Calculated properties

| compound | space group | case | measured | theory | result |
|---|---|---|---|---|---|
| Ge$_{2}$SiC | P$\bar{4}$m2 | under 12 GPa pressure | - | GFN1-xTB (tight binding) | theoretical energy gap 0.00 eV |
| BiAgSr | P6$_{3}$mc | - | BiAgSr (P63/mmc): volume = 29.10 Å³/atom (diffraction) | r²SCAN | cell volume per atom 30.1 Å3/atom |
| Ag4InSn3Sb4 | Pm | - | - | GGA-PBEsol | cell volume per atom 23.1 Å3/atom |
| InAu$_{2}$CuSb$_{2}$ | P$\bar{4}$m2 | constrained to the AgAu$_{2}$InSb$_{2}$ lattice | - | TPSS | N(E) within ~0.2 eV of E$_{F}$ 0.363 states/eV per atom |